DFT results

formula	space group	system	theory	remark	result	experiment
(001) β-cobalt surface	-	19.3 Å thick	vdW-DF-cx	-	net spin moment 1.61 μ_B/atom	-
MoWN2	P63/mmc	C(N) defect, 1 out of 16	r2SCAN	-	substitution energy E_sub 0.11 eV	-
(11-20) InAuTe2 surface	R3m	9.1 Å thick	PBEsol	-	electron affinity (EA) 4.30 eV	-
Ge3Si3N8	Pm	-	PBEsol	-	average distance from Ge to its 4 nearest neighbors 1.828 Å	-
CoNi2Al3	P-3m1	(10-10) surface, 7.0 Å film	MACE-MPA-0 (machine-learned potential)	-	surface formation energy 1.95 J/m²	-
PtZrS2Se2	Pm	-	optB88-vdW	doubtful: it includes the strain energy of another functional's geometry	formation enthalpy -0.94 eV/atom	-
(11-20) In2PSb surface	P3m1	4.4 Å thick	r2SCAN	-	average distance from each atom to its closest neighbor 2.567 Å; height difference between the highest and lowest nuclei in the film 3.172 Å; min. internuclear distance 2.490 Å	-
(001) magnesium metasilicate surface	C2/m	22.2 Å thick	PBE	-	surface formation energy 1.45 J/m²	-
Ge4O2SeTe	Pm	-	rVV10	-	average distance from O to its 3 nearest neighbors 2.081 Å	-
defect chalcopyrite cadmium thiogallate	I-4	P(S) defect, 1 out of 20	r2SCAN	-	net spin magnetic moment per cell 1 μ_B; maximum local spin moment 0.378 μ_B	-
1T-tin diselenide	P-3m1	2D form, number of layers: 2	LDA	-	electron affinity (EA) 5.62 eV	SnSe2 (P-3m1): electron affinity 5.18 eV (n-type)
InAl3N4	P3m1	-	PBE	doubtful: the cell and its end members may not have kept one structure	E_mix (ref. AlN and InN, both P63mc) 89.52 meV atom⁻¹	-
lithium iron(II) chloride	Cmmm	-	PBEsol	-	maximum local spin moment 3.431 μ_B	-
B33 NiZr	-	-	PW91	doubtful: it includes the strain energy of another functional's geometry	formation enthalpy -0.50 eV/atom	formation enthalpy -101 kJ/mol (298 K, direct synthesis calorimetry)
(010) Mo2W surface	Fmmm	11.2 Å thick	MACE-MPA-0 (machine-learned potential)	-	surface formation energy 2.94 J/m²	-
Al2Li2Si3GeO12	P1	-	HSE06@PBE	-	computed energy band gap 6.42 eV	-